According to r2SCAN, titanium monosilicide (TiSi) [Cmmm] (+0.5% [001] uniaxial strain) has a DOS within ~0.2 eV of E_F of 0.511 states/eV per atom, an average Fermi velocity of 4.609 10⁵ m/s, a strain energy per atom of 0.234 meV atom⁻¹ and an applied uniaxial stress (σ > 0 for tension) of 1.028 GPa.
At the SevenNet-0 (machine-learned potential) level, Cd5HgS3TeSe2 [Cm] (-0.8% biaxial strain in the (001) plane) shows a strain energy per atom of 0.601 meV atom⁻¹ and a mean in-plane stress σ_∥ (positive = tensile) of -0.415 GPa.
According to B3LYP, gallium niobate (GaNbO₄) [P2/c] has a theoretical direct gap E_g,dir of 5.078 eV.
According to HSE06, UCuP₂ [I4/mmm] ((001) plane strained biaxially by +4.5%, remaining dimensions unchanged) has a magnetic moment of 0.5 Bohr magnetons per atom. When UCuP2 (I4/mmm) is measured, the net moment is 0.245 μB/atom (by magnetic measurements, on a single crystal).